Calculated properties

ordered Mg<sub>0.5</sub>Zn<sub>0.5</sub>Te [Cmmm, no. 65]
functional: SevenNet-l3i5 (machine-learned potential)
volume per atom: 33.7 Å^3/atom

SnSi<sub>2</sub>Ge<sub>3</sub> [P3m1, no. 156], +1% uniaxial strain along [0001]
functional: SevenNet-l3i5 (machine-learned potential)
volume per atom: 24.3 Å^3/atom

B1 ZnO
functional: PBEsol+D3
volume per atom: 9.5 Å^3/atom
experiment: ZnO (P63mc): volume = 11.90 Å³/atom (293 K, diffraction)

Au<sub>2</sub>PTe<sub>3</sub>I<sub>2</sub> [Pm, no. 6], -2% biaxial strain in the (001) plane
functional: DFT (PBE)
volume per atom: 30.2 Å^3/atom

NaAsF6 [R-3]
functional: r2SCAN+rVV10+SOC
volume per atom: 11.7 Å^3/atom

ellisite (Tl3AsS3) [R3m]
functional: SevenNet-l3i5 (machine-learned potential)
volume per atom: 29.2 Å^3/atom
experiment: volume = 26.41 Å³/atom (diffraction)

MnFe<sub>3</sub> [C2/m, no. 12]
functional: PET-OMat-S (machine-learned potential)
remark: doubtful
volume per atom: 10.7 Å^3/atom

WSe<sub>3</sub> [P4/nmm, no. 129]
functional: rev-vdW-DF2
volume per atom: 34.5 Å^3/atom

Ta2SiGe [Pmm2], +1.5% uniaxial strain along [010]
functional: DFT (PBE)
volume per atom: 16.6 Å^3/atom

PdNiGe [Amm2, no. 38]
functional: MACE-MPA-0 (machine-learned potential)
volume per atom: 13.9 Å^3/atom

TaW<sub>2</sub>Mo<sub>3</sub>N<sub>6</sub> [P3m1, no. 156], -0.75% biaxial strain in the (11-20) plane
functional: DFT (PBE)
volume per atom: 12.0 Å^3/atom

Cu<sub>2</sub>S [I4<sub>1</sub>/amd, no. 141], +0.75% biaxial strain in the (001) plane
functional: PET-MAD-S 1.6 (machine-learned potential)
volume per atom: 15.2 Å^3/atom
experiment: unstrained Cu2S (P43212): volume = 15.02 Å³/atom (diffraction)

Sn<sub>2</sub>CSi [R3m, no. 160], +0.5% biaxial strain in the (0001) plane
functional: DFT (PBE)
volume per atom: 22.0 Å^3/atom

PtNiGe [Pmn2<sub>1</sub>, no. 31]
functional: DFT (PBEsol)
volume per atom: 13.9 Å^3/atom

Sn<sub>6</sub>SiC<sub>5</sub> [Cm, no. 8], at 6 GPa
functional: DFT (PBEsol)
volume per atom: 16.0 Å^3/atom

EuNaInHg [P4/nmm]
functional: DFT (r2SCAN)
volume per atom: 27.4 Å^3/atom

Sc<sub>4</sub>GeO<sub>8</sub> [C2/m, no. 12]
functional: MACE-MPA-0 (machine-learned potential)
volume per atom: 12.3 Å^3/atom

zincblende ScN [F-43m, no. 216], at 4.5 GPa
functional: DFT (PBE)
volume per atom: 14.2 Å^3/atom
experiment: ScN (Fm-3m) at ambient pressure: volume = 10.94 Å³/atom (diffraction)

cubic PbZrO<sub>3</sub> [Pm-3m, no. 221]
functional: PET-MAD-S 1.6 (machine-learned potential)
volume per atom: 14.4 Å^3/atom
experiment: PbZrO3 (Pbam): volume = 14.25 Å³/atom (300 K, diffraction)

LaBiFe2O6 [R3]
functional: DFT (PBE)
volume per atom: 12.6 Å^3/atom

Ru<sub>9</sub>Rh [P-6m2, no. 187], -2.4% biaxial strain in the (0001) plane
functional: GFN1-xTB (tight binding)
volume per atom: 13.6 Å^3/atom

wurtzite MgO
functional: DFT (PBE)
volume per atom: 12.4 Å^3/atom
experiment: MgO (Fm-3m): volume = 9.33 Å³/atom (diffraction)

In<sub>4</sub>GaAlP<sub>6</sub> [P3m1, no. 156]
functional: PET-OMAD-S (machine-learned potential)
volume per atom: 23.7 Å^3/atom

famatinite Ga<sub>0.75</sub>Al<sub>0.25</sub>As, +2% uniaxial strain along [100]
functional: DFT (PBEsol)
volume per atom: 23.2 Å^3/atom

t-HfO<sub>2</sub>, +2% biaxial strain in the (110) plane
functional: WC
volume per atom: 11.3 Å^3/atom
experiment: unstrained HfO2 (P21/c): volume = 11.53 Å³/atom (diffraction)

ordered Hf<sub>0.5</sub>Zr<sub>0.5</sub>O<sub>2</sub> [Pc, no. 7], at 5 GPa
functional: PET-OMat-S (machine-learned potential)
volume per atom: 11.5 Å^3/atom

PtNiSi<sub>4</sub> [R-3m, no. 166]
functional: PET-OMat-S (machine-learned potential)
volume per atom: 14.9 Å^3/atom

ordered Ta<sub>0.25</sub>Nb<sub>0.75</sub>N [P-6m2, no. 187], -0.8% uniaxial strain along [11-20]
functional: PET-MAD-S 1.6 (machine-learned potential)
volume per atom: 10.6 Å^3/atom

Si4Ge5C [R3m]
functional: GFN1-xTB (tight binding)
volume per atom: 21.3 Å^3/atom

Te<sub>2</sub>SiO<sub>6</sub> [P2<sub>1</sub>/c, no. 14]
functional: MACE-MPA-0 (machine-learned potential)
volume per atom: 14.8 Å^3/atom

demicheleite-(Br) (BiSBr) [Pnma, no. 62]
functional: r2SCAN+rVV10
volume per atom: 27.4 Å^3/atom
experiment: volume = 26.00 Å³/atom (diffraction)

θ-Al<sub>2</sub>O<sub>3</sub>, +2% biaxial strain in the (001) plane
functional: PET-OMAD-S+D3(BJ) (machine-learned potential)
volume per atom: 9.6 Å^3/atom
experiment: unstrained Al2O3 (C2/m): volume = 9.37 Å³/atom (diffraction)